Calculated properties

| Crystal | Space group | Case | Method | Remark | Result | observed |
|---|---|---|---|---|---|---|
| Mo2S3Te5W2 | Pm | -0.75% uniaxial deformation along [100] | r²SCAN+D3(BJ) | - | mean atomic volume 23 A^3/atom | - |
| InN2Sc | R-3m | - | DFT-PBEsol | - | cell length a 3.249 angstrom; unit cell dimension c 15.55 angstrom; mass per unit volume 6.582 g/cc; average nearest-neighbor distance 2.261 angstrom; minimum first-shell distance around N 2.241 angstrom; maximum first-shell bond length around nitrogen 2.319 angstrom | - |
| BSb | P63/mmc | P = 3 GPa | rev-vdW-DF2 | - | GH 37.88 GPa; VRH-averaged elastic modulus E 96.06 GPa; C11 286.3 GPa; C12 103.9 GPa; C13 7.98 GPa; C33 49.74 GPa | - |
| KCaCrO3 | Cmce | - | DFT-r2SCAN | - | maximum local spin moment 2.690 μB | - |
| CoFeNiPd | Pmmm | (100) biaxial strain, ε = +3% | DFT-PBEsol | - | maximum first-shell bond length around nickel 2.648 angstrom; out-of-plane strain ε⊥ for the (100) orientation -3.771 % | - |
| NbScSn4 | I422 | - | PET-OMat-S (machine-learned potential) | - | lowest zone-centre optic mode frequency (negative when imaginary) 64.30 cm-1 | - |
| Sn3SiO8 | Immm | - | revPBE | - | B0 163 GPa | - |
| MgPbCl2Br2 | Cm | - | HSE06@PBE | - | calculated lowest direct bandgap 4.629 eV | - |
| Cd2Se3Zn | I4/mmm | - | DFT-PBE | - | mean atomic volume 22 A^3/atom | - |
| NaCuS | P4/nmm | - | DFT-PBEsol | without LO-TO splitting | highest phonon wavenumber at q = 0 (without LO–TO splitting) 268 cm-1 | - |
| pyrochlore Bi2O7Ru2 | - | - | SCAN | doubtful: the gap is so narrow that the bands may be crossed or inverted | calculated lowest direct bandgap 0.173 eV | - |
| Cd2Fe2O9Ta2 | P-3c1 | - | PBE+U | - | formation enthalpy -2.3 eV/atom | - |
| GeN8Si3Sn2 | C2 | (001) biaxial strain, ε = -0.8% | PET-OMat-S (machine-learned potential) | - | strain energy 1.928 meV per atom; average in-plane stress (σxx + σyy)/2 (tensile > 0) -3.228 GPa | - |
| CuNi | C2/m | - | revTPSS | doubtful: it includes the strain energy of another functional's geometry | formation enthalpy 0.1 eV/atom | - |
| MgZn5O6 | C222 | -1.5% uniaxial strain along [001] | DFT-PBEsol | - | mean atomic volume 12 A^3/atom | - |
| C2MoTa | P4/mmm | - | DFT-PBEsol | - | formation enthalpy -0.3 eV/atom | - |
| Ca3Na2Te4 | P-43m | - | PET-OMAD-S (machine-learned potential) | - | formation enthalpy -1.2 eV/atom | - |
| Ag2Bi2Cl2NP | R3m | P = 1.5 GPa | rVV10 | - | mean atomic volume 24 A^3/atom | - |
| wurtzite BeTe | - | - | DFT-PBE | - | cell length a 3.994 angstrom; unit cell dimension c 6.591 angstrom; mass per unit volume 4.984 g/cc; average nearest-neighbor distance 2.451 angstrom | BeTe (F-43m): density = 5.09 g/cm³ |
| InN4Sc3 | C2/m | C2/m ordering, 46% unlike pairs | DFT-r2SCAN | - | mean atomic volume 12 A^3/atom | - |
| Nb | Im-3m | - | vdW-DF-cx | - | mean atomic volume 18 A^3/atom | volume = 17.98 Å³/atom (diffraction) |
| SnGe2Te3 | Cm | -3% biaxial strain in the (100) plane, other dimensions held | DFT-PBE | - | average nearest-neighbor distance 2.865 angstrom; minimum first-shell distance around Te 2.816 angstrom; maximum first-shell bond length around tellurium 3.462 angstrom | - |
| Mo3S5Se3W | Cm | - | DFT-PBE | - | calculated lowest direct bandgap 1.413 eV | - |
| Cd2HfO6Ti | I4/m | - | DFT-PBE | - | mean atomic volume 12 A^3/atom | - |
| O8Si3Sn | P3m1 | - | DFT-PBE | - | mass per unit volume 2.312 g/cc; average nearest-neighbor distance 1.640 angstrom; cell length a 5.464 angstrom; unit cell dimension c 9.196 angstrom; Sn-site bond length averaged over the 4 nearest neighbours 1.894 angstrom | - |
| CrMo4N6V | P3m1 | - | PET-OMat-S (machine-learned potential) | without LO-TO splitting | highest phonon wavenumber at q = 0 (without LO–TO splitting) 587 cm-1 | - |
| CrN2Na | I-42d | (001) biaxial strain, ε = -0.8% | SevenNet-l3i5 (machine-learned potential) | - | mean atomic volume 13 A^3/atom | - |
| rutile TiO2 | P42/mnm | at 3 GPa | DFT (LDA) | - | mean atomic volume 10 A^3/atom | TiO2 (P42/mnm) at ambient pressure: volume = 10.39 Å³/atom (300 K, diffraction) |
| CdGa4MgO8 | F-43m | - | MACE-MPA-0 (machine-learned potential) | - | B0 155 GPa | - |
| AlGaO3 | R3c | - | DFT-PBEsol | - | mass per unit volume 5.273 g/cc; average nearest-neighbor distance 1.885 angstrom; cell length a 4.890 angstrom; unit cell dimension c 13.20 angstrom; Ga-site bond length averaged over the 6 nearest neighbours 2.005 angstrom | - |
| N2TiZr | R-3m | (0001) biaxial strain, ε = -3.6% | DFT (LDA) | - | mean atomic volume 10 A^3/atom | - |
| F6FeRb3 | Fm-3m | - | DFT-r2SCAN | - | maximum local spin moment 4.290 μB | - |